DFT results

CsCl-type TlBr in Pm-3m | PET-OMat, harmonic, on a structure that the potential relaxed and DFT didn't (remark: too near zero to be told from an imaginary frequency; without LO-TO splitting) | highest zone-center phonon: 15 cm-1 [experiment: zone-centre TO phonon 43 cm⁻¹ (infrared reflectivity oscillator fit)]
braunite Mn7O12Si | PBE+U | volume: 11.0 Å³/atom [experiment: volume 10.33 Å³/atom (diffraction)]
L12 ErPt3 | AM05 | volume: 16.4 Å³/atom [experiment: volume 16.63 Å³/atom (diffraction)]
pyrite-type NiSe2 | optB88-vdW | volume: 17.6 Å³/atom [experiment: volume 17.65 Å³/atom (diffraction)]
cubic Y2O3 in Ia-3 | PBE | lattice constant a: 10.657 Å [experiment: a = 10.604 Å (cubic, X-ray diffraction)]
AsSe3Tl3 in R3m, #160 | r²SCAN+rVV10 | bulk modulus: 25 GPa
calomel (ClHg) | PBE+D3 | formation energy: -0.64 eV/atom [experiment: formation enthalpy -264.9 kJ/mol for Hg2Cl2 (calomel, 298.15 K)]
spinel Mn2O4Zn | rev-vdW-DF2 (remark: without LO-TO splitting) | highest zone-center phonon: 645 cm-1 [experiment: highest zone-centre phonon 679 cm⁻¹ (tetragonal spinel, ceramic, 300 K, micro-Raman scattering)]
Pt in Fm-3m, on the r2SCAN structure | RPA | bulk modulus: 280 GPa [experiment: bulk modulus 278.3 GPa (fcc)]
KTA (AsKO5Ti) | HSE06 | formation energy: -2.24 eV/atom
Heusler Co2SiTi | LDA | lattice constant a: 5.621 Å [experiment: a = 5.733 Å (L2_1 Heusler, 300 K)]
A15 GaMo3 | vdW-DF-cx | formation energy: -0.18 eV/atom [experiment: formation enthalpy -66.4 kJ/mol (powder, high-temperature direct synthesis calorimetry)]
orthorhombic BaI2 in Pnma, #62 | r²SCAN0 | volume: 42.9 Å³/atom [experiment: volume 42.18 Å³/atom (diffraction)]
B12Zr in Fm-3m, #225 | MS2 | lattice constant a: 7.371 Å [experiment: a = 7.408 Å (cubic)]
Ni3B in Pnma | PBE | volume: 9.5 Å³/atom [experiment: volume 9.48 Å³/atom (293 K, diffraction)]
orthorhombic FeO3Y | r²SCANh | spin moment of Fe: 3.93 μB
AuGeY in P6_3mc, #186 | r²SCAN | cohesive energy: 4.72 eV per atom
Bi4GeTe7 in P-3m1, on the r2SCAN+rVV10 structure | LC-ωPBE | computed band gap: 4.53 eV [experiment: band gap 0.17 eV (layered, alternating Bi2Te3 quintuple and GeBi2Te4 septuple layers, PbBi4Te7 type, single crystal, 23 K, ARPES)]
F6GdK3 in P2_1/c, #14 | RPBE (remark: the highest of several in any direction) | LO phonon at Γ: 391 cm⁻¹
NiAs-type NiS | r²SCAN+D4 | bulk modulus: 118 GPa [experiment: bulk modulus 156 GPa (NiAs type, isothermal, powder XRD)]
PtSe2 in P-3m1, #164 | r²SCANh | computed band gap: 1.07 eV [experiment: PtSe2 (1T, P-3m1): band gap 0.62 eV (film, bilayer, scanning tunneling spectroscopy)]
orthorhombic Br3CsPb in Pnma, #62 | HSEsol | static dielectric constant: 21.0 [experiment: static permittivity 20.5 (MHz dielectric measurement)]
β-MgMoO4 | HSE06 | computed least direct gap: 5.43 eV [experiment: optical gap 4.97 eV (the energy at which the edge's Urbach tails converge, from 100 to 500 K, by optical absorption, on a single crystal)]
AsISe in P2_1/c, #14 | r²SCAN, corrected for spin-orbit coupling | formation energy: -0.18 eV/atom